Measurements on Al (Fm-3m) find a volume of 16.41 Å³/atom (diffraction). According to DFT-PBEsol, alpha-Al has a mean atomic volume of 16 Å^3/atom.
According to DFT-PBE, Al2Ga3P4As (Imm2, #44) has a longitudinal acoustic velocity (polycrystalline average) of 6.230 km/s, a shear sound speed (polycrystalline) of 3.641 km/s and a Debye temperature derived from elastic moduli of 433.1 K.
Measurements on MnGe (P213) find a saturation moment per atom of 1 μB (cubic B20 (FeSi type), ceramic, high-field magnetisation). According to DFT-r2SCAN, MnGe (P213, #198) has a net spin moment of 1.2 μB/atom.
According to DFT-PBEsol, the (110) face of rock-salt ZrN (Fm-3m, #225) (film thickness 8.0 Å) has an average nearest-neighbor distance of 2.170 Å, a film thickness (nucleus to nucleus) of 6.243 Å and a shortest nearest-neighbor distance of 2.137 Å.
At the DFT-PBEsol level, the (010) surface of ZrTiSi2 (P21/m) (5.5 Å film) shows a work function Φ of 3.9 eV.
At the DFT-PBEsol level, the (100) face of MoWTa (Fmm2, #42) (film thickness 7.9 Å) shows an average nearest-neighbor distance of 2.605 Å, a film thickness (nucleus to nucleus) of 6.350 Å and a shortest nearest-neighbor distance of 2.535 Å.
At the DFT-PBE level, Pt4SiGe3 (I4mm) shows a DOS near E_F (about ±0.4 eV) of 0.204 states/eV per atom.
According to PET-OMat-S (machine-learned potential), the (0001) surface of C40 VSi2 (P6422) (10.6 Å film) has an E_surf of 2.0 J m-2.
According to DFT (LDA), the (111) surface of Fe3Ge (Pm-3m) (8.3 Å film) has a net spin moment of 1.7 μB/atom.
According to DFT-PBEsol, GeSi2 (P3m1, #156) has a cell parameter a of 3.903 Å and a lattice parameter c of 19.10 Å.
According to DFT-r2SCAN, the (100) face of NbTaP2 (Imm2, #44) (film thickness 10.0 Å) has a theoretical band gap E_g of 0.0 eV.
At the DFT (LDA) level, the (10-10) face of PdTe2 (P-3m1, #164) (film thickness 10.6 Å) (remark: doubtful) shows a DOS near E_F (about ±0.2 eV) of 0.324 states/eV per atom.
According to DFT-PBEsol, the (11-20) face of GaTa2C MAX phase (film thickness 6.2 Å) has an E_surf of 2.9 J m-2.
According to DFT (LDA), the neutral point defect V(Sn) in HfSnO4 (Cmmm, #65) (24 atoms per supercell, pure elements as reference) (remark: doubtful: it includes the strain energy of another functional's geometry) has a formation enthalpy of 12.3 eV.
At the DFT (LDA) level, the point defect Pt(Ni) in half-Heusler NiTiSi (site fraction 1/8) shows a theoretical max. energy gap near E_F of 0.576 eV and a theoretical occupied-unoccupied gap of 0.576 eV.
According to DFT-r2SCAN, the (100) surface of NiSi (Pmmn) (17.7 Å film) has an E_surf of 1.6 J m-2.
At the DFT-PBEsol level, the (100) surface of Co2NiSi6 (I4/mmm) (5.7 Å film) (remark: doubtful: it includes the strain energy of another functional's geometry) shows an E_surf of 1.9 J m-2.
According to DFT-PBEsol, the (010) face of InCd (Cmmm, #65) (film thickness 4.7 Å) has a work function Φ of 4.0 eV.
At the DFT-r2SCAN level, the (100) face of TiSi (Cmmm, #65) (film thickness 7.2 Å) shows a work function Φ of 3.9 eV.
According to DFT-PBEsol, SnAuAg (I4mm, #107) has a DOS near E_F (about ±0.2 eV) of 0.295 states/eV per atom.
At the DFT-PBEsol level, the (11-20) face of rhombohedral Bi (R-3m, #166) (film thickness 6.8 Å) shows an average nearest-neighbor distance of 2.927 Å, a film thickness (nucleus to nucleus) of 4.276 Å and a shortest nearest-neighbor distance of 2.843 Å.
According to DFT-PBE, the (10-10) face of TiHf2C3 (P-3m1, #164) (film thickness 8.3 Å) has a DOS near E_F (about ±0.2 eV) of 0.542 states/eV per atom.
Experimentally, Fe3C (cementite, Pnma) has a saturation moment per atom of 1.2 μB (291 K, average per Fe atom at 18 C). At the DFT-PBE level, Fe3C (R-3c, #167) shows a net spin moment of 1.3 μB/atom.
Experiment gives MgO (Fm-3m) a mean surface energy of 1.2 J/m² (approximate experimental value). According to r2SCAN+rVV10, the (110) surface of MgO (Fm-3m) (11.9 Å film) has an E_surf of 2.7 J m-2.
At the GFN1-xTB (tight binding) level, B4As3N (P-43m) shows a bulk modulus K of 184 GPa.
Experimentally, bulk GeO2 (rutile, P42/mnm) has a band gap of 4.68 eV. At the PBE0@PBE level, the (001) face of alpha-PbO2-type GeO2 (Pbcn, #60) (film thickness 4.8 Å) shows a theoretical band gap E_g of 5.5 eV.
According to DFT-r2SCAN, Hg substituting for In in In2Al2As3P (Fmm2) (10% Hg) (remark: doubtful) has a total magnetic moment per cell of 0.500 Bohr magnetons and a highest spin magnetic moment among all atomic sites of 0.064 Bohr magnetons.
At the LDA+SOC level, a two-dimensional structure of AlCuSe2 (Amm2, #38) (2 layers thick) shows a DOS near E_F (about ±0.2 eV) of 0.199 states/eV per atom.
At the TPSS level, AuPd (R-3m, #166) (remark: doubtful) shows a DOS near E_F (about ±0.4 eV) of 0.651 states/eV per atom.
When Ga4PAs3 (alloy, F-43m) is measured, the band gap is 1.72 eV (film, photoluminescence). At the HSE06@PBE level, the (010) surface of Ga4PAs3 (Cm) (4.0 Å film) shows a theoretical lowest direct bandgap of 2.468 eV.
At the RPBE level, Sn6CuAg5 (R-3, #148) shows a DOS near E_F (about ±0.4 eV) of 0.374 states/eV per atom.
According to DFT-PBEsol, the (11-20) face of InGaY2N4 (R-3m, #166) (film thickness 6.7 Å) has a valence band maximum below the vacuum level of 3.6 eV.